Calculated properties

Crystal & Symmetry & System & Functional & Remark & Result & measured \\
\hline
tetragonal Al$_{6}$NiIrRu$_{4}$ & P4mm, No. 99 & - & DFT (PBEsol) & - & energy of formation -0.72 eV per atom & - \\
Se$_{2}$S & P1 & under biaxial strain of -3.6% in the (001) plane, other dimensions fixed & r2SCAN+D3(BJ) & - & hole mass (harmonic mean over directions) 0.879 m_e; energy relative to the unstrained cell 7.387 meV/atom; mean in-plane stress, positive in tension -1.155 GPa & - \\
SrCaCr$_{2}$O$_{8}$ & I$\bar{4}$m2 & - & PET-OMAD-S (machine-learned potential) & - & elastic constant C44 26.77 GPa; Poisson's ratio (Hill average) 0.337; longitudinal speed of sound in a polycrystal 5.405 km/s; transverse speed of sound in a polycrystal 2.680 km/s; elastic Debye temperature 368.3 K & - \\
Cs$_{2}$Cu$_{2}$Cd$_{2}$Se$_{3}$S & Cm & uniaxially strained by +2.25% along [100] & SevenNet-l3i5 (machine-learned potential) & - & energy relative to the unstrained cell 0.926 meV/atom; uniaxial stress, positive in tension 0.425 GPa & - \\
KMn$_{2}$S$_{2}$ & I4/mmm & - & DFT (r2SCAN) & - & density 3.909 g/cm³; mean distance to the nearest neighbour 2.503 Å; lattice constant a 3.638 Å; lattice constant c 13.68 Å; mean distance from the Mn site to its 4 nearest neighbours 2.316 Å & - \\
SrAu$_{2}$Ga$_{2}$ & P4/nmm & external pressure of 3 GPa & DFT (r2SCAN) & - & lattice constant a 4.452 Å; lattice constant c 10.41 Å; density 9.997 g/cm³; mean distance to the nearest neighbour 2.730 Å; shortest distance from Au to its first shell of neighbours 2.535 Å; longest distance from Au to its first shell of neighbours 2.600 Å & - \\
Ge3SiC & Cm & - & SevenNet-l3i5 (machine-learned potential) & - & shear modulus (Hill average) 31.50 GPa; Young's modulus (Hill average) 84.92 GPa; Poisson's ratio (Hill average) 0.348; Vickers hardness (empirical estimate) 4.757 GPa; longitudinal speed of sound in a polycrystal 5.303 km/s; transverse speed of sound in a polycrystal 2.562 km/s & - \\
Sr$_{2}$CrTaO$_{6}$ & P4/mbm & nonmagnetic calculation & DFT (r2SCAN) & - & volume 12.1 Å³ per atom & - \\
theta-TaN & - & - & SG4 & - & volume 10.6 Å³ per atom & volume = 10.78 Å³/atom (diffraction) \\
MgScPt$_{4}$Ga$_{2}$ & Amm2 & keeping the MgScPt$_{4}$Si$_{2}$ lattice & MGGAC & - & density of states within about 0.2 eV of the Fermi level 0.299 states/eV per atom & - \\
La$_{4}$Sc$_{3}$InO$_{12}$ & P$\bar{1}$ & - & AM05 & doubtful: it includes the strain energy of another functional's geometry & energy of formation -3.36 eV per atom & - \\
Ca$_{2}$CPNIBr & Pm & - & GLLB-SC & doubtful & hole mass (harmonic mean over directions) 1.641 m_e & - \\